Task: estimate the r2SCAN result for In5Al2As5Sb2 [R3m].
Answer: formation energy from the elements -0.36 eV atom⁻¹

Q: What does PBEsol give for AlB₃P₃As [Pm] (remark: doubtful: the gap is so narrow that the bands may be crossed or inverted)?
A: The calculated minimum direct band gap is 0.399 eV.

Q: What does PBEsol give for YbMn₂Sb₂ [P3̄m1] (remark: not the ground state)?
A: The D(E) averaged from about 0.2 eV below to about 0.2 eV above EF is 1.341 states/eV per atom, the DOS spin polarization near EF is -4.71 % and the largest local magnetic moment (spin contribution) is 2.734 Bohr magnetons.
In experiments on it, the ordered moment is 3.6 μB (trigonal CaAl2Si2-type, for Mn, neutron diffraction).

Q: What does r2SCAN give for KNa₂TlBrCl₃ [Pm] ((001) biaxial strain, ε = +1.5%) (remark: without LO-TO splitting)?
A: The top zone-centre optical mode is 169 1/cm.

Task: estimate the PET-MAD-S 1.6 (machine-learned potential) result for NbTiSi₂ [Amm2].
Answer: G_VRH 103.9 GPa, Young's modulus (Voigt–Reuss–Hill average) 257.8 GPa, Poisson's ratio (Hill) 0.241, polycrystalline longitudinal elastic wave velocity vl 7.463 km/s, polycrystalline transverse sound velocity 4.361 km/s and θD^el 584.2 K

Q: What does HSE06@PBE give for akimotoite (magnesium metasilicate) [R3̄]?
A: The calculated energy gap is 8.00 eV.
When MgSiO3 (enstatite, Pbca) is measured, the band gap is 8.8 eV (300 K, normal-incidence specular reflectance).

Q: What does PBEsol give for Ra2YMoO6 [Fm-3m]?
A: The lattice parameter along the a axis is 8.415 Å, the D_calc is 8.170 g/cm3 and the avg. NN distance rNN is 2.197 Å.

Q: What does HSE06 give for BaRhZn₂ [R3̄m]?
A: The wavenumber of the lowest-lying optical phonon at the Brillouin zone centre (negative if imaginary) is 46.49 1/cm.

Q: What does GFN1-xTB (tight binding) give for In2Al5P3As4 [R3m] (-4.5% uniaxial strain along [0001])?
A: The ΔE vs. the undeformed cell is 12.82 meV atom⁻¹ and the σ_uniaxial (tensile > 0) is -3.752 GPa.

Q: What does PBEsol give for LaTi₂Zn [P4mm]?
A: The K0 is 76 GPa.

Task: estimate the PBEsol result for Sr₂CN₂F₂ [P3̄m1] (remark: doubtful).
Answer: mh* (harmonic average over directions) 6.091 mₑ

Task: estimate the r2SCAN result for Ag3Bi [Pmmn] (on the lattice of Ag3Sb).
Answer: D(E) averaged from about 0.2 eV below to about 0.2 eV above EF 0.255 states/eV per atom

Q: What does PBEsol give for Pt₂GaSi [P4/mmm]?
A: The wavenumber of the lowest-lying optical phonon at the Brillouin zone centre (negative if imaginary) is 39.00 1/cm.

Task: estimate the Stillinger-Weber (force field) result for Zn₅CdTe₅Se [Cm].
Answer: V/N 28.2 Å^3/atom

Q: What does r2SCAN give for Zr2CO [R-3m] (at 6 GPa)?
A: The phonon resistivity ρph perpendicular to c at T = 300 K is 12.04 micro-ohm cm, the ρph(300 K) along c is 37.61 micro-ohm cm, the electron-phonon coupling strength λ is 0.466 and the electronic mean free path at T = 300 K is 7.909 nm.

Task: estimate the G0W0+BSE result for BeCN₂ [I4̄2d] (3 GPa).
Answer: lowest direct exciton binding energy 1.035 eV, first bright exciton energy EX 5.873 eV and BSE refractive index at 589 nm 1.941

Q: What does PET-OMat-S (machine-learned potential) give for Ta3WMo2 [P4/mmm]?
A: The K0 is 226 GPa.

Q: What does PET-MAD-S 1.6 (machine-learned potential) give for Ir₅LiAl₄ [P4/mmm]?
A: The single-crystal elastic constant C44 is 115.7 GPa, the Poisson's ratio (Hill) is 0.248, the polycrystalline longitudinal elastic wave velocity vl is 5.131 km/s, the polycrystalline transverse sound velocity is 2.971 km/s and the θD^el is 415.6 K.

Q: What does PBEsol give for Ga4PAs2N [Amm2]?
A: The V/N is 18.9 Å^3/atom.

Task: estimate the PBEsol result for Nb₃MoCN₂ [Immm].
Answer: D(E) averaged from about 0.2 eV below to about 0.2 eV above EF 0.400 states/eV per atom, G_VRH 173.1 GPa, Young's modulus (Voigt–Reuss–Hill average) 436.2 GPa, Poisson's ratio (Hill) 0.260, polycrystalline longitudinal elastic wave velocity vl 7.918 km/s and polycrystalline transverse sound velocity 4.511 km/s

Task: estimate the HSE06 result for CrB-type YSi [Cmcm] (-4.5% uniaxial strain along [010]).
Answer: wavenumber of the lowest-lying optical phonon at the Brillouin zone centre (negative if imaginary) 161.9 1/cm

Task: estimate the r2SCAN result for ScHf₄Ti [Amm2].
Answer: formation energy from the elements 0.01 eV atom⁻¹

Q: What does r²SCAN+rVV10 give for Cd₂Zn₃Se₅ [Imm2]?
A: The V/N is 24.6 Å^3/atom.

Task: estimate the HSE12 result for LiMg₂NTe [P4/mmm].
Answer: calculated energy gap 2.15 eV